Sb2S3 (Pnma): theory against experiment

Band gap. Calculations give 1.19 eV with optB86b-vdW, 1.68 eV with HSE06+D3, 2.34 eV with PBE0@PBE, 1.74 eV with G0W0 from r2SCAN, by G0W0, as the ionisation rates use it, 1.72 eV with HSE06 hybrid DFT, 2.45 eV with PBE0, 1.23 eV with PBE+D3, 1.35 eV with r2SCAN meta-GGA, 1.22 eV with DFT (PBE), 1.53 eV with LAK, 2.04 eV with GLLB-SC, 1.20 eV with PBE+D3(BJ), 1.29 eV with BLYP+D3(BJ) and 1.08 eV with DFT-LDA. Measurements give 1.62 eV.

Electronic dielectric constant. Calculations give 12.74 with r2SCAN with independent particles and HSE06's gap. Experiment gives 7.2 (orthorhombic, in the basal plane) and 9.5 (along c, 320 K, infrared reflectance).

Formation energy. Calculations give -0.397 eV/atom with SevenNet-0+D3(BJ) (machine-learned potential), -0.388 eV/atom with PET-MAD-S 1.6+D3(BJ) (machine-learned potential), -0.385 eV/atom with PBE+D3(BJ), -0.423 eV/atom with PET-OMAD-S+D3(BJ) (machine-learned potential), -0.304 eV/atom with HSE06+D3, -0.389 eV/atom with MACE-MPA-0+D3(BJ) (machine-learned potential), -0.392 eV/atom with SevenNet-l3i5+D3(BJ) (machine-learned potential), -0.314 eV/atom with PBE+D3 and -0.338 eV/atom with DFT-LDA. In the lab it is -151.7 kJ/mol, or -0.3145 eV/atom (formation enthalpy, 298 K, EMF of concentration cells).

Volume. Calculations give 23.98 Å³/atom with MACE-MPA-0+D3(BJ) (machine-learned potential), 22.98 Å³/atom with HSE06+D3, 24.81 Å³/atom with PBE+D3, 24.51 Å³/atom with PET-MAD-S 1.6+D3(BJ) (machine-learned potential), 23.38 Å³/atom with SevenNet-l3i5+D3(BJ) (machine-learned potential), 24.6 Å³/atom with r2SCAN+D3(BJ), 22.74 Å³/atom with SevenNet-0+D3(BJ) (machine-learned potential), 21.76 Å³/atom with PET-OMAD-S+D3(BJ) (machine-learned potential), 22.98 Å³/atom with DFT-LDA, 21.69 Å³/atom with CHGNet 0.3.0+D3(BJ) (machine-learned potential) and 23.4 Å³/atom with PBE+D3(BJ). Experiment gives 24.37 Å³/atom (diffraction), 24.36 Å³/atom (diffraction) and 24.38 Å³/atom (293 K, diffraction).

Lattice thermal conductivity at 300 K. Calculations give 1.37 W/(m K) with Boltzmann equation in r2SCAN+rVV10. In the lab it is 1.3 W/(m K) (thermal conductivity, 300 K).

Density. Calculations give 4.91 g/cm³ with HSE06+D3 and 4.819 g/cm³ with PBE+D3(BJ). Measurements give 4.6 g/cm³ (black, 298 K).